{"compound": "SnGeC14", "space_group": "P-4m2, no. 115", "system": "+1% biaxial strain in the (001) plane", "method": "DFT-PBE", "lowest optical phonon at the zone centre (negative if imaginary) [cm⁻¹]": 219.0, "mean electronic relative permittivity": 7.163}
{"compound": "Os3Si", "space_group": "Fm-3m, no. 225", "method": "MS2", "computed band gap [eV]": 0.00}
{"compound": "h-boron nitride", "method": "LDA (VWN)", "remark": "doubtful", "hole mass (harmonic mean over directions) [m_e]": 0.909}
{"compound": "Pb3Si5", "space_group": "Pmm2, no. 25", "system": "+2% biaxial strain in the (001) plane", "method": "DFT-r2SCAN", "lattice constant a [Å]": 4.138, "lattice constant b [Å]": 4.329, "lattice constant c [Å]": 12.23, "density [g/cm³]": 5.776, "mean distance to the nearest neighbour [Å]": 2.523, "shortest distance from Si to its first shell of neighbours [Å]": 2.425}
{"compound": "GeSi3", "space_group": "R3m, no. 160", "system": "+2% biaxial strain in the (0001) plane, other dimensions held", "method": "GFN1-xTB (tight binding)", "energy relative to the unstrained cell [meV/atom]": 10.25, "mean in-plane stress, positive in tension [GPa]": 3.417}
{"compound": "Ga3Al5N8", "space_group": "P3m1", "system": "P3m1 order with 12% unlike pairs", "method": "DFT-PBEsol", "density [g/cm³]": 4.383, "mean distance to the nearest neighbour [Å]": 1.908, "lattice constant a [Å]": 3.139, "lattice constant c [Å]": 20.25}
{"compound": "Sb (antimony)", "space_group": "Pm-3m, no. 221", "method": "DFT-PBE", "volume [Å³ per atom]": 29.9, "measured": "volume 31.55 Å³/atom (diffraction)"}
{"compound": "ReSSe", "system": "two-dimensional crystal", "method": "DFT (LDA)", "work function [eV]": 4.73}
{"compound": "Cd2Si2Sb3I3", "space_group": "Cm, no. 8", "method": "rev-vdW-DF2", "density [g/cm³]": 5.784, "mean distance to the nearest neighbour [Å]": 2.818, "lattice constant b [Å]": 4.050, "lattice constant c [Å]": 6.912, "β of the conventional cell [°]": 94.88, "mean distance from the Sb site to its first shell of neighbours [Å]": 2.875}
{"compound": "GaInSc2O6", "space_group": "P-6m2, no. 187", "method": "mBJ", "remark": "doubtful", "hole mass (harmonic mean over directions) [m_e]": 1.469}
{"compound": "cinnabar-type mercury telluride", "method": "DFT-HSE06", "computed band gap [eV]": 1.07, "measured": "HgTe (zincblende, F-43m): band gap 0.0 eV (298 K, zero-gap, direct)"}
{"compound": "Sc5Ni2In4", "space_group": "Pbam", "method": "DFT-PBE", "largest spin moment on one atom [μB]": 0.010}